DFT results

PET-MAD-S 1.6+D3(BJ) (machine-learned potential) predicts that C8H7BrO2Ru [P-1, no. 2] (remark: without LO-TO splitting) has a highest Γ-point phonon frequency of 3212 1/cm.
r²SCANh gives C8H26Al2N4 [P-1, no. 2] a theoretical band gap Eg of 4.83 eV.
LDA (VWN) gives Pd6NiBi [P4/mmm, no. 123] (uniaxial [001] strain of +2%) a net spin moment of 0.14 μ_B/atom.
PBEsol predicts that Ta4N5 [I4/m] has a near-Fermi-level density of states (DOS, window half-width ≈ 0.2 eV) of 0.173 states/eV per atom.
WC gives ZrTaNb [P3m1, no. 156] (-3.6% equibiaxial strain in (0001)) a mean atomic volume of 18.4 Å^3/atom.
LDA+SOC predicts that B3 beryllium telluride (+1.6% equibiaxial strain in (111)) has an electron band mass of 0.36 m0.
PBEsol predicts that chalcopyrite cadmium silicon arsenide (-0.75% equibiaxial strain in (100)) has an electron band mass of 0.05 m0.
LDA predicts that C50H56F4N4S2 [P-1] has a theoretical band gap Eg of 0.37 eV.
HSE06 predicts that rhombohedral chromium(III) chloride [R-3, no. 148] has a maximum site-projected spin moment of 2.965 Bohr magnetons. Experimentally, it has an ordered moment of 2.86 μB (for Cr, at 5.5 K, by neutron diffraction, on a single crystal).
r²SCAN gives PdSn3 [Cmce, no. 64] (-0.5% equibiaxial strain in (001)) a longest Pd–X distance (X = first-shell neighbor) of 2.949 angstrom and a strain component in the direction normal to (001) of 0.378 %.
LDA+U gives tetragonal barium titanate [P4mm, no. 99] (+5.4% shear deformation between [100] and [001]) (remark: doubtful) an E_strain of 14.77 meV/atom and a τ of 7.054 GPa.
HSE06 gives K2CdSnBr6 [R3] a theoretical band gap Eg of 2.52 eV.
PET-OMat-S (machine-learned potential) predicts that NbCr8 [I4/mmm] has a Voigt–Reuss–Hill shear modulus of 98.87 GPa, an isotropic Young's modulus in the Voigt–Reuss–Hill (VRH) scheme of 255.8 GPa, a C11 of 380.8 GPa, a C12 of 116.3 GPa, a C13 of 118.6 GPa and a C33 of 388.4 GPa.
mTASK predicts that Hg2Zn2SeTe3 [P3m1] (on the lattice of Pb2Zn2SeTe3) has a theoretical band gap Eg of 0.00 eV.
r²SCAN+rVV10 gives Ni3AgCu2Al2 [Pmmm, no. 47] (in the Pt3AgCu2Al2 lattice) a near-Fermi-level density of states (DOS, window half-width ≈ 0.2 eV) of 0.463 states/eV per atom.
r²SCAN+D3(BJ) predicts that C6H12N2S4 [P-1] (at 4 GPa) has a longest H–X distance (X = first-shell neighbor) of 1.088 angstrom and a volumetric strain of -14.10 %.
r²SCAN predicts that Sc3RhCo2 [I4/mmm, no. 139] (pressurized to 1.5 GPa) has a near-Fermi-level density of states (DOS, window half-width ≈ 0.4 eV) of 0.432 states/eV per atom, a spin polarisation near the Fermi level of 4.80 % and a maximum site-projected spin moment of 1.202 Bohr magnetons.
r²SCAN predicts that K2ZrF4Br2 [I4/mmm, no. 139] (remark: doubtful) has an electron band mass of 4.69 m0.
PBEsol gives Y4Co3Zn [Pmm2, no. 25] (-0.5% equibiaxial strain in (010)) a net spin moment of 0.15 μ_B/atom.
r²SCAN gives ScBiTe3 [P-1, no. 2] a mean atomic volume of 34.4 Å^3/atom.
r²SCAN predicts that Cu3AsS4 [P-43m, no. 215] (+2% equibiaxial strain in (111)) has a near-Fermi-level density of states (DOS, window half-width ≈ 0.2 eV) of 0.321 states/eV per atom, an E_strain of 6.132 meV/atom and an average in-plane stress (σxx + σyy)/2 (tensile > 0) of 2.748 GPa.
PBEsol gives Mg2NiLi [Fm-3m, no. 225] a near-Fermi-level density of states (DOS, window half-width ≈ 0.2 eV) of 0.477 states/eV per atom, a mean Fermi velocity ⟨vF⟩ of 6.528 10⁵ m/s, a Voigt–Reuss–Hill shear modulus of 32.75 GPa, an isotropic Young's modulus in the Voigt–Reuss–Hill (VRH) scheme of 82.53 GPa, a C11 of 83.87 GPa and a C12 of 43.99 GPa.
PBEsol predicts that Ni3Co3Ga2 [Pmmm, no. 47] (+3.6% equibiaxial strain in (001)) has a cell parameter a of 3.585 angstrom, a lattice parameter b of 3.742 angstrom, a unit-cell parameter c of 6.724 angstrom, a crystal density of 9.063 g/cc, an average nearest-neighbor distance ⟨dNN⟩ of 2.447 angstrom and a smallest first-neighbour distance of gallium of 2.450 angstrom.
LDA gives Ge7Si [P-4m2, no. 115] a mean atomic volume of 22.2 Å^3/atom.
r²SCAN predicts that Nb8Ru3Cu5 [P4mm, no. 99] has a mean atomic volume of 15.4 Å^3/atom.
HSE06 predicts that ZrHf2Al4 [I4/mmm] (on the lattice of ZrTa2Al4) has a theoretical band gap Eg of 0.00 eV.
PET-MAD-S 1.6 (machine-learned potential) gives Hg8Ge [I4/mmm] (on the lattice of Au8Ge) a Voigt–Reuss–Hill shear modulus of 10.21 GPa, an isotropic Young's modulus in the Voigt–Reuss–Hill (VRH) scheme of 30.07 GPa, a C11 of 193.1 GPa, a C12 of 177.6 GPa, a C13 of 169.1 GPa and a C33 of 197.3 GPa.
PBEsol gives AuPTe [Cm, no. 8] (uniaxial [010] strain of -1.2%) (remark: doubtful) a mean Fermi velocity ⟨vF⟩ of 6.817 10⁵ m/s.
PBEsol gives LiRhSe2 [P-3m1, no. 164] a C13 of 38.54 GPa, a C33 of 64.79 GPa, a C44 of 32.87 GPa, a VRH Poisson's ratio of 0.261, a polycrystalline P-wave velocity of 4.183 km/s and a polycrystalline transverse sound velocity of 2.380 km/s.
r²SCAN+D3(BJ) gives C6H4Se4 [P2_1/c, no. 14] a formation energy from the elements of 0.30 eV atom⁻¹.
r²SCAN gives MoWSb3 [Cm, no. 8] (pressurized to 2 GPa) a longest W–X distance (X = first-shell neighbor) of 2.920 angstrom and a volumetric strain of -1.685 %.
r²SCAN+D3(BJ) predicts that Se2S [P2_1, no. 4] ((001) in-plane biaxial strain of -3.6%, no out-of-plane cell relaxation) has a theoretical band gap Eg of 1.51 eV.